[MACE-MPA-0 (machine-learned potential)] elemental barium (Ba) in Im-3m, No. 229: cell volume per atom = 62.4 Å3/atom [expt.: volume = 63.44 Å³/atom (300 K, diffraction)]
[PBEsol] NaCl-type aluminium arsenide: calculated density = 4.666 g/cm³, nearest-neighbor distance averaged over all atoms = 2.627 angstrom, unit cell dimension a = 5.254 angstrom, avg. NN distance at the As site (6 neighbors) = 2.627 angstrom [expt.: AlAs (zincblende, F-43m): density = 3.76 g/cm³]
[PBEsol] tantalum silver oxide TaAgO3 in Pm-3m, No. 221: calculated density = 9.164 g/cm³, nearest-neighbor distance averaged over all atoms = 2.132 angstrom, unit cell dimension a = 3.937 angstrom, avg. NN distance at the Ta site (12 neighbors) = 2.784 angstrom [expt.: TaAgO3 (perovskite type): density = 9.244 g/cm³ (X-ray cell volume)]
[LDA] GaAlNAs in P3m1, No. 156, +4.5% shear strain between [0001] and [1-100]: electronic density of states near the Fermi level (within about 0.2 eV) = 0.151 states/eV per atom, average electron speed at the Fermi level = 4.131 10⁵ m/s, strain energy E_s = 4.182 meV/atom, shearing stress = 1.817 GPa
[PET-MAD-S 1.6+D3(BJ) (machine-learned potential)] cubic perovskite barium zirconium oxide: cell volume per atom = 14.7 Å3/atom [expt.: volume = 14.73 Å³/atom (diffraction)]
[PET-OMat-S (machine-learned potential)] niobium zirconium carbide Nb3ZrC2 in Cm, No. 8: cell volume per atom = 14.9 Å3/atom
[PBEsol] Zn4Te3Se in P-43m, No. 215: harmonic mean of the directional hole effective masses = 0.182 mₑ, Voigt–Reuss–Hill shear modulus = 24.64 GPa, VRH Young's modulus = 64.04 GPa, single-crystal elastic constant C11 = 74.21 GPa, single-crystal elastic constant C12 = 42.72 GPa
[PBEsol] SnSi4C5 in I-4, No. 82: unit cell dimension a = 7.079 angstrom, c = 4.493 angstrom, calculated density = 4.295 g/cm³, nearest-neighbor distance averaged over all atoms = 1.912 angstrom